First-principles data

Ge2PbSiN4O2 (P1) by GGA-PBEsol -> theoretical electronic band gap 1.6 eV
rutile (titania), (110) surface plane, thickness t = 13.0 Å by HSE -> ionization potential 8.4 eV [expt.: ionisation energy 8.2 eV ((110) face)]